DFT results

Task: estimate the MACE-MPA-0 (machine-learned potential) result for NiPSe (Pmn2_1).
Answer: formation energy -0.30 eV per atom

Task: estimate the AM05 result for ordered HgGe0.5Si0.5As2 (I-4).
Answer: formation energy 0.00 eV per atom

Task: estimate the DFT-r2SCAN result for ordered Na2Se0.25S0.75 (Pm-3m).
Answer: formation energy -1.28 eV per atom

Q: What does DFT-r2SCAN give for NbTiHfSe6 (R3) (remark: doubtful: it includes the strain energy of another functional's geometry)?
A: The formation energy is -1.24 eV per atom.

Task: estimate the DFT-HSE06 result for Cu4HfY (P4/mmm) (remark: doubtful: it includes the strain energy of another functional's geometry).
Answer: formation energy -0.14 eV per atom

Task: estimate the r²SCAN+rVV10 result for Cu2Ta (Fmmm).
Answer: formation energy 0.11 eV per atom

Q: What does DFT-r2SCAN give for Ga2V5ZrN2 (Amm2)?
A: The formation energy is -0.78 eV per atom.

Q: What does DFT-r2SCAN give for Hg8S5Te3 (P3m1)?
A: The formation energy is -0.18 eV per atom.

Q: What does DFT-PBEsol give for AuPtLaAg (R3m)?
A: The formation energy is -0.58 eV per atom.

Task: estimate the OFR2 result for Ti2SbS (R3m).
Answer: formation energy -0.97 eV per atom

In the lab, LiN3 (C2/m) shows a formation enthalpy of 10.79 kJ/mol (thermochemical measurement).
Task: estimate the RPA@r²SCAN result for LiN3 (R-3m).
Answer: formation energy 0.02 eV per atom

Task: estimate the MS1 result for SnMoTi6 (Pm-3).
Answer: formation energy -0.12 eV per atom

Q: What does DFT (LDA) give for VTiB4 (Immm) (remark: doubtful: it includes the strain energy of another functional's geometry)?
A: The formation energy is -0.96 eV per atom.

Q: What does DFT (LDA) give for BiInScO2 (I4mm) (remark: doubtful: it includes the strain energy of another functional's geometry)?
A: The formation energy is -1.94 eV per atom.

Task: estimate the r²SCAN+D3(BJ) result for BiSrCsBr6 (P312) (remark: doubtful: it includes the strain energy of another functional's geometry).
Answer: formation energy -1.83 eV per atom

Q: What does DFT (LDA) give for ZnSr2Se2F2 (P-4m2)?
A: The formation energy is -2.74 eV per atom.

Q: What does DFT-HSE06 give for ZnLiPO4 (I-4)?
A: The formation energy is -2.26 eV per atom.

Task: estimate the MACE-MPA-0 (machine-learned potential) result for ordered Mg0.4Cd0.4Hg0.2S (Imm2).
Answer: formation energy -0.85 eV per atom

Q: What does AM05 give for InRbS2 (R-3m)?
A: The formation energy is -1.00 eV per atom.

Q: What does DFT-PBEsol give for C3Si5 (R3m)?
A: The formation energy is 0.02 eV per atom.

Q: What does PET-OMAD-S (machine-learned potential) give for Mo2RuNb (F-43m)?
A: The formation energy is -0.04 eV per atom.

Q: What does DFT-PBEsol give for ordered Mg0.25Cd0.25Zn0.5S (R3m)?
A: The formation energy is -0.91 eV per atom.

Q: What does MACE-MPA-0 (machine-learned potential) give for K2Li2PtO4 (C2/m)?
A: The formation energy is -1.44 eV per atom.

In the lab, AlCu3 (phase not stated) shows a formation enthalpy of -16.8 kcal/mol (298 K).
Q: What does revTPSS give for AlCu3 (I4/mmm)?
A: The formation energy is -0.19 eV per atom.

Task: estimate the BEEF-vdW result for ZrHf2S2Se4 (C2).
Answer: formation energy -1.43 eV per atom

Task: estimate the BEEF-vdW result for Sb2OSSe (C2/m).
Answer: formation energy -0.66 eV per atom

Task: estimate the AM05 result for AgLi2AsS4 (I-42m) (remark: doubtful: it includes the strain energy of another functional's geometry).
Answer: formation energy -0.52 eV per atom

Q: What does PET-OMat-S (machine-learned potential) give for AlTiH6 (R-3) (remark: doubtful: it relaxed to a cell whose proportions differ from the given one's by over 8%)?
A: The formation energy is 0.07 eV per atom.

Q: What does r²SCAN+D3(BJ) give for Cu3TaS3Te (R3m) (remark: doubtful: it includes the strain energy of another functional's geometry)?
A: The formation energy is -0.63 eV per atom.

Task: estimate the DFT-r2SCAN result for NbGaO4 (P2_12_12).
Answer: formation energy -2.50 eV per atom

Task: estimate the DFT (LDA) result for ordered Cd0.75Zn0.25S (P3m1).
Answer: formation energy -0.71 eV per atom

Task: estimate the r²SCAN+D3(BJ) result for VMgI3Br (C2/m).
Answer: formation energy -1.37 eV per atom